Within SOGGA, the (001) surface of LaBrI2 (P21/m) (7.5 Å film) is found to have a calculated lowest direct band-gap energy E_dir of 2.614 eV.

Within r²SCAN, In4Ni3 (001) (C2/m, No. 12) (9.8 Å slab) is found to have a DOS within ~0.2 eV of EF of 0.600 states/eV per atom.

Within v2-sregTM, a substitutional scandium impurity at the zirconium site in ZrCs2O3 (Cmcm, No. 63) (1 out of 6) is found to have a calculated max. energy gap near EF of 3.841 eV and a calculated HOMO-LUMO gap of 0.093 eV.

ZnTe (110) (17.1 Å slab) was studied in HSE06@PBE, where its ionization potential equals 5.62 eV. Experiment gives it an ionisation energy of 5.75 eV ((110) face).